Computed values

We ran optB88-vdW on SnSe (R-3m) and found that its average volume per atom is 30.7 Å³ per atom. When SnSe (Fm-3m) is measured, the volume is 27.27 Å³/atom (diffraction). We ran PET-OMat-S (machine-learned potential) on CaMgGe (P-62m) (+0.8% uniaxial strain along [0001]) and found that its average volume per atom is 23.5 Å³ per atom. When the tin magnesium fluoride SnMg₂F₆ (No. 189) is calculated with r²SCAN, the average volume per atom is 13.5 Å³ per atom. When CaTcF6 (R-3) is calculated with PET-MAD-S 1.6 (machine-learned potential), the average volume per atom is 18.3 Å³ per atom. We ran SevenNet-l3i5+D3(BJ) (machine-learned potential) on BaCaPb intermetallic (No. 62) ((100) biaxial strain, ε = -0.5%) and found that its average volume per atom is 37.8 Å³ per atom. When layered perovskite strontium pyroniobate (No. 36) (-1% uniaxial strain parallel to [100]) is calculated with GGA-PBEsol, the average volume per atom is 13.7 Å³ per atom. Measurements on unstrained Sr2Nb2O7 (Cmc21) find a volume of 13.58 Å³/atom (diffraction). We ran DFT-LDA on Na₂AgAsS₄ (No. 82) and found that its average volume per atom is 21.5 Å³ per atom. We ran rev-vdW-DF2 on the hafnium ruthenium bromide HfRuBr₆ (No. 162) and found that its average volume per atom is 28.8 Å³ per atom. We ran r2SCAN+D3(BJ) on ordered In₀.₁₂₅Ga₀.₈₇₅Se₀.₆₂₅S₀.₃₇₅ (No. 156) (at a pressure of 3 GPa) and found that its average volume per atom is 22.2 Å³ per atom. We ran optB88-vdW on nitrogen (No. 4) (at a pressure of 4 GPa) and found that its average volume per atom is 14.3 Å³ per atom. When Ru₃PtNiAl₅ intermetallic (No. 99) is calculated with HSE, the average volume per atom is 13.1 Å³ per atom. When Cr4Ru (I4/m) is calculated with r²SCAN, the average volume per atom is 11.8 Å³ per atom.